With r2SCAN, we obtain for the (010) surface of Bi1 Sc5 (space group Cmmm) (d_slab = 13.9 Å) an electronic density of states near the Fermi level (within about 0.2 eV) of 1.976 states/eV per atom. Calculations on Mo1 Ta1 W2 (space group Fm3̄m) with SOGGA yield an electronic density of states near the Fermi level (within about 0.2 eV) of 0.405 states/eV per atom and a Fermi-surface average of v_F of 7.988 10⁵ m/s. With PBEsol, we obtain for Zr substituting for Ga in chalcopyrite CuGaTe2 (space group I-42d) (1 in 8) a theoretical largest energy gap near the Fermi level of 0.403 eV and a theoretical E_LUMO − E_HOMO of 0.000 eV. Experiment gives undoped CuGaTe2 (chalcopyrite, I-42d) a band gap of 1.23 eV. Calculations on lanthanum replacing barium in Ba1 Ge1 Si1 Zn2 (space group I4mm) (1 out of 5) with HSE06 yield a ΔE_sub of -0.34 eV. Calculations on the (010) surface of Ir1 Sb2 (space group P2₁/c) (d_slab = 9.8 Å) with TPSS yield a work function of 4.68 eV. With r2SCAN+D3(BJ), we obtain for RuPt4Pd (space group P4/mmm) a formation enthalpy of -0.03 eV atom⁻¹. Calculations on a neutral Sc-on-Zr antisite in ScZr2Au6 (space group C2/m) (27-atom cell, from the pure elements) with PBEsol yield a defect formation energy of -0.47 eV. With MACE-MPA-0 (machine-learned potential), we obtain for a neutral calcium vacancy in Ca1 Cu4 Rh1 (space group F4̄3m) (24 atoms per supercell, pure elements as reference) a defect formation energy of 2.80 eV. Calculations on As2 Ba1 Mg1 Sr1 (space group Cmc2₁) with r2SCAN yield a formation enthalpy of -1.30 eV atom⁻¹. Calculations on the (010) surface of orthorhombic-I ZrO₂ (d_slab = 15.1 Å) with HSE06 yield a theoretical minimum vertical band gap of 5.248 eV. Experiment gives bulk ZrO2 (monoclinic, P21/c) a smallest direct gap of 5.3 eV (electron energy loss spectroscopy). Calculations on Sr2PbS3 (space group C2/c) with r2SCAN yield a formation enthalpy of -1.87 eV atom⁻¹. With r2SCAN, we obtain for H substituting for N (site 1 of 7) in Zr3Ti3NbN7 (space group Cm) (1 in 21) an electronic density of states near the Fermi level (within about 0.4 eV) of 0.388 states/eV per atom. With HSE06, we obtain for the (001) surface of As2 Co2 Cu1 O8 (space group P1̄) (d_slab = 18.7 Å) an average nearest-neighbor distance of 1.745 angstrom, a z_max − z_min of the slab's atomic positions of 17.38 angstrom and a shortest interatomic distance d_min of 1.660 angstrom. With HSE06, we obtain for neutral sodium on the yttrium site (site 2 of 2) in Na1 O2 Y1 (space group C2/c) (32 atoms per supercell, pure elements as reference) (remark: doubtful: it includes the strain energy of another functional's geometry) a defect formation energy of 10.20 eV. Calculations on the (110) surface of Ag2 Mg1 Se4 Te1 (space group Imma) (d_slab = 13.9 Å) with BLYP (remark: doubtful: it includes the strain energy of another functional's geometry) yield a surface energy σ of 0.05 J m-2. With r2SCAN, we obtain for the (11-20) surface of Ga3Al2P2Sb3 (space group R3m) (4.1 Å film) an average nearest-neighbor distance of 2.420 angstrom, a z_max − z_min of the slab's atomic positions of 2.971 angstrom and a shortest interatomic distance d_min of 2.289 angstrom. With HSE06, we obtain for a neutral S-on-Au antisite in AuCoS2 (space group P2/c) (32-atom cell, from the pure elements) (remark: doubtful: it includes the strain energy of another functional's geometry) a defect formation energy of 1.34 eV. Calculations on Mo3 S7 Sn1 Te1 (space group P3m1) with HSE06 (remark: doubtful: it includes the strain energy of another functional's geometry) yield a formation enthalpy of -0.56 eV atom⁻¹. Calculations on the (112̄0) surface of In1 N1 Ti2 (space group R3m) (d_slab = 9.1 Å) with PBEsol yield a surface energy σ of 2.01 J m-2. With rev-vdW-DF2, we obtain for BaSn5Te6 (space group C2/m) a hole effective mass m_h* harmonically averaged over directions of 0.123 m_0. Calculations on aluminum replacing gallium in ordered In₀.₇₅Ga₀.₂₅Bi (space group P4̄3m) (1 out of 4) with HSE06 yield an electronic density of states near the Fermi level (within about 0.4 eV) of 0.339 states/eV per atom. Calculations on the (110) surface of Au1 Ca2 Pd1 (space group Fm3̄m) (d_slab = 5.0 Å) with PBEsol yield a work function of 2.63 eV. Calculations on a neutral Ga-on-Al antisite (next to 2 As and 2 P) in GaAl4P2As3 (space group I-4m2) (50-atom cell, from the pure elements) with r2SCAN yield a defect formation energy of 0.41 eV. With SOGGA, we obtain for a neutral Ni-on-Cu antisite (site 3 of 3) in Pt2NiCu5 (space group Pbam) (32-atom cell, from the pure elements) (remark: doubtful: it includes the strain energy of another functional's geometry) a defect formation energy of 0.21 eV. Calculations on the (100) surface of ordered Sn₀.₅Ge₀.₅Te (space group Fdd2) (d_slab = 15.1 Å) with r2SCAN yield an average nearest-neighbor distance of 2.832 angstrom, a z_max − z_min of the slab's atomic positions of 12.89 angstrom and a shortest interatomic distance d_min of 2.665 angstrom. With r2SCAN+D3(BJ), we obtain for delafossite ScAgO₂ a formation enthalpy of -2.52 eV atom⁻¹. Calculations on the (100) surface of Zr2Ge (space group I4/mmm) (5.8 Å film) with optPBE-vdW yield a work function of 3.71 eV. With HSE06, we obtain for hafnium replacing tin in NiAs-type PtSn (space group P6₃/mmc) (1 out of 16) an electronic density of states near the Fermi level (within about 0.4 eV) of 0.282 states/eV per atom. With HSE06+D3, we obtain for an ultrathin sheet of I1 Sc1 Te1 (space group Pmmn) (2-layer slab) a cleavage energy E_cl of 0.17 J m-2. With DD-r2SCANH, we obtain for aluminum replacing zinc in I2 O2 Sr2 Zn1 (space group C2/m) (1 out of 6) a theoretical E_LUMO − E_HOMO of 2.629 eV, a total spin magnetic moment of the cell of 1 μ_B and a largest local spin magnetic moment μ_spin of 0.153 μ_B. Calculations on Mo substituting for Nb (site 1 of 2) in NbS3-I (space group P-1) (1 in 8) with N12 yield a theoretical E_LUMO − E_HOMO of 0.000 eV. With r2SCAN, we obtain for La2 Lu1 O6 Y1 (space group R3) an atomic volume of 15.8 Å³ per atom.